OsGe (P213) | r2SCAN meta-GGA | volume 14.8 Å³/atom
MoNb7 (P4/mmm) | DFT-LDA | volume 16.8 Å³/atom
Al4SiC4 (P63mc), +0.75% uniaxial strain along [11-20] | r2SCAN meta-GGA | volume 11.2 Å³/atom [experiment: unstrained Al4SiC4 (P63mc): volume = 11.20 Å³/atom (298 K, diffraction)]
HgZn3S3Te (P3m1) | r2SCAN+rVV10 | volume 23.0 Å³/atom
HfReS8Sn2 (C2/m) | PET-MAD-S 1.6 (machine-learned potential) | volume 22.9 Å³/atom
gamma-Ge3N4 (Fd-3m), uniaxial [001] strain of +2% | DFT (PBEsol) | volume 10.0 Å³/atom
Al3CoNb3Si2 (P-62m) | HSE12 | volume 14.4 Å³/atom
AgGaSe4Zn2 (I-42m), uniaxial [110] strain of -2.4% | r2SCAN meta-GGA | volume 23.6 Å³/atom
AgO4ScSn (I-4) | DFT (PBEsol) | volume 17.5 Å³/atom
Ag4Si (Cmmm) | r2SCAN meta-GGA | volume 17.8 Å³/atom
ordered Sc0.5Al0.5N (C2/m), uniaxial [100] strain of +1% | TM | volume 10.0 Å³/atom
Hg2Mg2STe3 (Pmm2) | HSE06 hybrid DFT | volume 31.7 Å³/atom
CN2Nb2Ti2 (Imm2) | DFT (PBEsol) | volume 11.4 Å³/atom
Au3SbSeTe3 (R3m) | r2SCAN+D3(BJ) | volume 25.8 Å³/atom
O2S (P212121) | r2SCAN+D3(BJ) (remark: doubtful) | volume 17.2 Å³/atom [experiment: O2S (Aea2): volume = 18.45 Å³/atom (143 K, diffraction)]
Co2CuHf (P4/mmm) | MACE-MPA-0 (machine-learned potential) | volume 13.2 Å³/atom
AsI6Li2Tl (R-3), uniaxial [0001] strain of +1% | r2SCAN meta-GGA | volume 38.3 Å³/atom
F3INV (P-1) | HSE06+D3(BJ) | volume 18.6 Å³/atom
Ag2CaCl6Sn (R3) | PBE0 | volume 27.2 Å³/atom
AgNaO (Cmme) | r2SCAN meta-GGA | volume 15.4 Å³/atom [experiment: AgNaO (I-4m2): volume = 17.37 Å³/atom (diffraction)]
NiV (P21/m), uniaxial [010] strain of +0.8% | MEAM (force field) | volume 12.5 Å³/atom
fluorite-type Br2Sr | r2SCAN meta-GGA | volume 33.9 Å³/atom [experiment: Br2Sr (P4/n): volume = 32.08 Å³/atom (diffraction)]
AlAuTe2 (R-3m) | AM05 | volume 29.8 Å³/atom
AgB2LiS4 (I-4) | revTPSS | volume 15.4 Å³/atom
Co2PtTi (Cmmm) | r2SCAN meta-GGA (remark: doubtful) | volume 12.9 Å³/atom
SeZr2 (P63/mmc), biaxially strained by +1% in the (11-20) plane | DFT (PBEsol) | volume 21.4 Å³/atom [experiment: unstrained SeZr2 (Pnnm): volume = 19.91 Å³/atom (diffraction)]
Si4C3Ge (P-43m), -3% biaxial strain in the (001) plane | PBEsol+D3(BJ) | volume 12.0 Å³/atom
Ag4Al3InSc4 (Imm2) | DFT (PBEsol) (remark: doubtful: it relaxed to a cell whose proportions differ from the given one's by over 8%) | volume 18.8 Å³/atom
Cs3CuF6 (P-1) | r2SCAN+D3(BJ)-ATM | volume 20.2 Å³/atom
AuZn4 (I4/mmm) | DFT (PBEsol) | volume 14.8 Å³/atom
BaSrGaGe (Amm2) | HSE06 hybrid DFT | volume 32.8 Å³/atom
AlBGa2Sb4 (P3m1) | r2SCAN meta-GGA | volume 26.3 Å³/atom